DFT results

We ran r2SCAN meta-GGA on yttrium tantalate in P21/c, No. 14 and found that its calculated least direct gap is 4.44 eV and its calculated band gap with spin-orbit coupling is 4.27 eV. Experimentally, YTaO4 (C2/c) has a band gap of 5.0 eV (transmittance). Experimentally, YTaO4 (phase not stated) has an optical gap of 5.1 eV (absorbance spectrum).
When NpO8P2Yb in C2, No. 5 is calculated with HSE06 hybrid DFT, the calculated least direct gap is 0.64 eV.
We ran HSE06 hybrid DFT on CuCd(SeO3)2 in P21/c and found that its calculated least direct gap is 4.02 eV.
We ran HSE06 hybrid DFT on AgBr5CaTl2 in Cmc21, No. 36 and found that its calculated least direct gap is 3.76 eV, its calculated band gap with spin-orbit coupling is 3.26 eV and its calculated least direct gap with spin-orbit coupling is 3.53 eV.
When Bi2OS2 in P4/nmm, No. 129 is calculated with GW (G0W0 from r2SCAN), the calculated least direct gap is 1.37 eV, the quasiparticle weight at valence top is 0.76, the quasiparticle weight at conduction bottom is 0.78, the calculated band gap with spin-orbit coupling is 0.77 eV and the calculated least direct gap with spin-orbit coupling is 0.77 eV. In experiments on it, the band gap is 0.99 eV (tetragonal layered, CeOBiS2 type, powder, diffuse reflectance).
When BrCeMoO4 in Pc, No. 7 is calculated with HSE06 hybrid DFT, the calculated least direct gap is 2.71 eV.
We ran HSE06 hybrid DFT on AgCs5I4 in I4/mmm, No. 139 and found that its calculated least direct gap is 2.10 eV, its calculated band gap with spin-orbit coupling is 2.09 eV and its calculated least direct gap with spin-orbit coupling is 2.09 eV.
When O12P3VZr in R3c, No. 161 is calculated with HSE06 hybrid DFT, the calculated least direct gap is 2.61 eV and the calculated band gap with spin-orbit coupling is 2.60 eV.
We ran HSE06 hybrid DFT on C28H18N4O8Zn2 in P-1 and found that its calculated least direct gap is 4.03 eV and its calculated band gap with spin-orbit coupling is 4.03 eV.
When I6LiNa2Pu in R3, No. 146 is calculated with r2SCAN+rVV10, the calculated least direct gap is 1.02 eV and the calculated band gap with spin-orbit coupling is 0.88 eV.
We ran HSE06 hybrid DFT on NaLuBeSe3 in Cmcm and found that its calculated least direct gap is 3.06 eV, its calculated band gap with spin-orbit coupling is 2.85 eV and its calculated least direct gap with spin-orbit coupling is 2.92 eV.
When MoO8P2 in P21/c, No. 14 is calculated with HSE06 hybrid DFT, the calculated least direct gap is 3.14 eV and the calculated band gap with spin-orbit coupling is 3.14 eV.